DFT results

PbSi7C2Ge6 [Imm2] by DFT (LDA) -> DOS within ~0.4 eV of E$_{F}$ 0.216 states/eV per atom
Cu2ZnSiS4 [Pmn21], +1.5% uniaxial strain along [001] by r2SCAN+D3(BJ)-ATM -> orientationally averaged electronic relative permittivity ε$_{r}$,∞ 6.706, n$_{∞}$ (orientational average) 2.590
HgGeS [P3m1] by PBEsol+D3(BJ) -> DOS within ~0.2 eV of E$_{F}$ 0.203 states/eV per atom, mean Fermi speed 6.867 10⁵ m/s
Pb$_{3}$STe$_{2}$ [C2/m] by B1WC -> theoretical energy band gap 1.1 eV
HfPd5Al [P4/mmm] by rSCAN -> DOS within ~0.2 eV of E$_{F}$ 0.169 states/eV per atom
ZrBa$_{2}$S$_{2}$Te$_{2}$ [I4/mmm] by DFT-PBEsol -> shear modulus (VRH average) 24.21 GPa, Young's modulus (Voigt–Reuss–Hill average) 62.55 GPa, C$_{11}$ 115.7 GPa, C$_{12}$ 37.08 GPa, C$_{13}$ 18.14 GPa, C$_{33}$ 83.36 GPa
dipotassium monoxide [Pnma] by DFT-PBEsol -> frequency of the lowest Γ-point optical mode (negative values denote imaginary frequencies) 61.68 cm⁻¹
Zn$_{3}$S$_{2}$Se [Immm] by DFT-PBEsol -> ΔE$_{f}$ -0.5 eV atom⁻¹
TiHf$_{2}$C$_{2}$ [R-3m] by PET-OMAD-S (machine-learned potential) (remark: without LO-TO splitting) -> highest phonon wavenumber at q = 0 (without LO–TO splitting) 626 cm⁻¹
Al$_{5}$Ni$_{2}$IrRu$_{2}$ [P4mm] by SCAN (remark: doubtful: it includes the strain energy of another functional's geometry) -> ΔE$_{f}$ -0.9 eV atom⁻¹
Pt$_{2}$YMg [Fm-3m] by DFT (LDA) -> volume per atom 18 Å³ per atom
InSrNaF$_{6}$ [P312] by DFT-PBEsol (remark: doubtful: two programs disagree under PBEsol) -> theoretical energy band gap 5.5 eV
molybdenum diphosphide [C2/m] by DFT-HSE06 (remark: without LO-TO splitting) -> highest phonon wavenumber at q = 0 (without LO–TO splitting) 511 cm⁻¹
antimony sulfochloride [C2/m] by r2SCAN+D3(BJ) -> volume per atom 26 Å³ per atom
FeNaS$_{3}$ [R-3] by DFT-r2SCAN -> ΔE$_{f}$ -0.5 eV atom⁻¹
RbAuClF2 [C2/m] by DFT-PBEsol (remark: doubtful) -> average electron effective mass 4.58 m₀
rubidium azide [R-3m] by PET-MAD-S 1.6 (machine-learned potential) (remark: without LO-TO splitting) -> highest phonon wavenumber at q = 0 (without LO–TO splitting) 2175 cm⁻¹; vs experiment: RbN3 (I4/mcm): highest zone-centre phonon 2008 cm⁻¹ (infrared)
Sr6AlFeO2 [Fm-3m], -1.5% uniaxial strain along [111] by BEEF-vdW (remark: doubtful) -> ΔE vs. the undeformed cell 1.354 meV atom⁻¹, σ$_{uniaxial}$ (tensile > 0) -1.025 GPa
Ag$_{5}$ZnHf$_{6}$ [Cmm2] by PET-OMat-S (machine-learned potential) -> frequency of the lowest Γ-point optical mode (negative values denote imaginary frequencies) 55.94 cm⁻¹
chalcopyrite ZnGeAs2 [I-42d], +2.4% biaxial strain in the (110) plane by r2SCAN+D3(BJ) -> theoretical direct gap E$_{g}$,dir 0.360 eV; vs experiment: unstrained ZnGeAs2 (chalcopyrite, I-42d): band gap 1.15 eV (at Γ)
SnTa [I4/mmm] by DFT-HSE06 -> volume per atom 22 Å³ per atom
VNbTa$_{4}$N$_{6}$ [P-6] by DFT-PBEsol -> C$_{33}$ 674.4 GPa, C$_{44}$ 190.6 GPa, Poisson's ratio (Hill) 0.254, longitudinal sound velocity v$_{l}$ (polycrystalline) 6.805 km s⁻¹, polycrystalline shear wave velocity 3.906 km s⁻¹, Debye temperature Θ$_{D}$ from the average sound velocity 583.0 K
TaNi5 [P-62m], -4.5% uniaxial strain along [0001] by MACE-MPA-0 (machine-learned potential) -> frequency of the lowest Γ-point optical mode (negative values denote imaginary frequencies) 138.1 cm⁻¹
GaCdSbTe [R3m], +1.5% biaxial strain in the (0001) plane by DFT-HSE06 -> theoretical energy band gap 0.4 eV
RhV [Pm-3m] by PBEsol+DMFT -> largest long-lived d-shell local moment in the paramagnetic state 1.153 μ_B, maximum instantaneous local moment of a d shell 2.159 μ_B, quasiparticle mass enhancement 1.909
Au$_{4}$Zr [I4/m] by DFT-PBEsol -> C$_{33}$ 203.7 GPa, C$_{44}$ 65.80 GPa, Poisson's ratio (Hill) 0.382, longitudinal sound velocity v$_{l}$ (polycrystalline) 3.720 km s⁻¹, polycrystalline shear wave velocity 1.625 km s⁻¹, Debye temperature Θ$_{D}$ from the average sound velocity 210.3 K
RuZn$_{3}$ [P6$_{3}$/mmc] by DFT-PBEsol -> frequency of the lowest Γ-point optical mode (negative values denote imaginary frequencies) 79.39 cm⁻¹, 300 K lattice-scattering resistivity in the basal plane 30.30 μΩ·cm, phonon resistivity ρ$_{ph}$ parallel to c at T = 300 K 12.63 μΩ·cm, e-ph coupling constant 0.409, electron mean free path λ (300 K) 7.407 nm
Sn2GeSi [Cm] by mBEEF (remark: doubtful) -> mean Fermi speed 8.961 10⁵ m/s
Sc$_{4}$N$_{3}$ [I4/mmm] by DFT-PBEsol -> frequency of the lowest Γ-point optical mode (negative values denote imaginary frequencies) 247.3 cm⁻¹, 300 K lattice-scattering resistivity in the basal plane 23.14 μΩ·cm, phonon resistivity ρ$_{ph}$ parallel to c at T = 300 K 26.44 μΩ·cm, e-ph coupling constant 0.241, electron mean free path λ (300 K) 8.638 nm
BiTi$_{4}$Hf$_{4}$AsSb$_{2}$ [Amm2] by DFT-PBEsol -> DOS within ~0.4 eV of E$_{F}$ 0.663 states/eV per atom, shear modulus (VRH average) 44.35 GPa, Young's modulus (Voigt–Reuss–Hill average) 119.6 GPa, Γ-point frequency of the computational cell's topmost phonon branch 318.5 cm⁻¹, Poisson's ratio (Hill) 0.348, longitudinal sound velocity v$_{l}$ (polycrystalline) 4.300 km s⁻¹
Mn$_{3}$ScHf$_{2}$Ge$_{3}$ [Amm2] by DFT-r2SCAN -> ΔE$_{f}$ -0.7 eV atom⁻¹
SnAg$_{2}$Cl$_{6}$ [R-3] by DFT-HSE06 -> theoretical direct gap E$_{g}$,dir 3.344 eV